Calculated properties

* Ir2Pd intermetallic (P-3m1): DFT (r2SCAN) mean atomic volume 14 A^3/atom
* Zn2Sn2SbP3 (C2): DFT (r2SCAN) mean atomic volume 25 A^3/atom
* dolomite-type MgCd(CO3)2 (R-3): r²SCAN+rVV10 mean atomic volume 10 A^3/atom [experiment: volume 10.30 Å³/atom (diffraction)]
* La3Pd4Zn4 intermetallic (Immm): DFT-PBEsol mean atomic volume 20 A^3/atom
* NaCl-type tin monoselenide: r²SCAN+rVV10 mean atomic volume 27 A^3/atom [experiment: volume 27.27 Å³/atom (diffraction)]
* Ca2TiIrO6 (P21/c): DFT (r2SCAN) mean atomic volume 11 A^3/atom
* parakeldyshite (Na2ZrSi2O7) (P-1): DFT (r2SCAN) mean atomic volume 12 A^3/atom [experiment: volume 12.61 Å³/atom (diffraction)]
* LaBN (Cmcm): DFT (r2SCAN) mean atomic volume 14 A^3/atom